Within rev-vdW-DF2, the Fe(Mo) defect in NbMoSe4 [P-6m2] (1 out of 4) is found to have an a-axis length of 3.379 angstrom, a lattice parameter c of 12.73 angstrom, an average bond length at the dopant site (6 nearest neighbors) of 2.465 angstrom and an atomic volume change ΔΩ/Ω0 of -1.140 %.
Nb6AlIn [Pm-3] was studied in PBE, where its volume per atom equals 18.2 Å^3/atom.
Within PET-OMat-S (machine-learned potential), Fe3Gd [R-3m] is found to have a formation energy per atom of 0.00 eV atom⁻¹. In experiments on it, the formation enthalpy is -37.2 kJ/mol (298 K, solution calorimetry in molten Al).
Within PBE, the Vac(S)^0 defect in a sheet of germanium(II) sulfide (supercell of 32 atoms) is found to have a calculated maximum gap around the Fermi energy of 1.018 eV and a calculated E_LUMO − E_HOMO of 1.018 eV.
the MgSi (010) surface [P-1] (5.8 Å thick film) was studied in r2SCAN, where its E_surf equals 0.76 J m-2.
A neutral C interstitial in Ag [Fm-3m] (27-atom cell, from the pure elements) was studied in PET-OMat-S (machine-learned potential), where its ΔEf equals 3.80 eV.
Within MEAM (force field), the manganese metal (001) surface [Fm-3m] (10.5 Å thick film) is found to have an E_surf of 1.59 J m-2.
lutetium nickel borocarbide [I4/mmm] was studied in PW91, where its calculated band gap equals 0.00 eV. Experiment gives it a band gap of 0 eV (a metal, no gap).
Within HSE06, the Vac(Sb)^0 defect in a sheet of BiSbSeTe2 (supercell of 35 atoms) (remark: doubtful) is found to have a net spin magnetization integrated over the cell of 1 μ_B.
A sheet of CrMn2O6 [Cmce] (1 layer) was studied in LDA+U, where its E_vac − E_CBM equals 7.73 eV.
The (001) surface of CrB-type YbSi [Cmcm] (11.5 Å film) was studied in PBEsol (remark: doubtful), where its electronic density of states near the Fermi level (within about 0.2 eV) equals 0.244 states/eV per atom.
Within PBE, the (100) surface of TeO3 [Pnma] (5.3 Å film) is found to have a calculated Eg (direct) of 0.680 eV.
Within PBEsol, ordered Ge0.5Si0.5O2 [P2_1/c] is found to have a separation of the closest pair of atoms of 1.761 angstrom.
The Vac(Bi)^0 defect in NiAs-type platinum monobismuthide [P6_3/mmc] (supercell of 48 atoms) was studied in PBEsol (remark: doubtful), where its electronic density of states near the Fermi level (within about 0.4 eV) equals 0.547 states/eV per atom.
The (100) surface of LaYV2O8 [I-4m2] (3.6 Å film) was studied in PBEsol, where its E_surf equals 0.57 J m-2.
the wurtzite zinc telluride (11-20) surface [P6_3mc] (8.7 Å thick film) was studied in PBE+D3, where its E_vac − E_CBM equals 3.01 eV. Experimentally, ZnTe (cubic, F-43m) has an electron affinity of 3.53 eV (298 K).